Calculated properties

When NaPtF5 [C2/c] is calculated with r2SCAN, the atomic volume is 14 Å³ per atom.
When Na3Ho2ErS6 [C2/m, #12] is calculated with r2SCAN, the atomic volume is 22 Å³ per atom.
When MnSnOCl2 [Cmcm] is calculated with r²SCAN+U+rVV10, the atomic volume is 21 Å³ per atom.
When RhPt4B3 [Cc, #9] is calculated with r2SCAN, the atomic volume is 12 Å³ per atom.
When Sn3Bi2 [Immm, #71] is calculated with r²SCAN+rVV10, the atomic volume is 29 Å³ per atom.
When ThSc3Ru4 [R-3m] is calculated with r2SCAN, the atomic volume is 18 Å³ per atom.
When ZnGa2TeS3 [P1] is calculated with r2SCAN, the atomic volume is 23 Å³ per atom.
We ran r2SCAN on RaHgF5 [Immm] and found that its atomic volume is 22 Å³ per atom.
When MnPt8 [I4/mmm, #139] is calculated with r2SCAN, the atomic volume is 15 Å³ per atom.
We ran r2SCAN on Ti5FeSn3 [Pbcm, #57] and found that its atomic volume is 18 Å³ per atom.
When CsSrUCl6 [P-31c, #163] is calculated with r²SCAN+U, the atomic volume is 40 Å³ per atom.
We ran r2SCAN on Rh6IrGa [P4/mmm, #123] and found that its atomic volume is 14 Å³ per atom.
When La3MgCu3 [Cmcm, #63] is calculated with r2SCAN, the atomic volume is 24 Å³ per atom.
We ran r2SCAN on La4AuGeO [Cmcm] and found that its atomic volume is 27 Å³ per atom.
When VP3O9 [P212121, #19] is calculated with r²SCAN+U, the atomic volume is 12 Å³ per atom. In experiments on VP3O9 (Cc), the volume is 12.14 Å³/atom (diffraction).
We ran r2SCAN on CuRhSe4 [P2/m, #10] and found that its atomic volume is 21 Å³ per atom.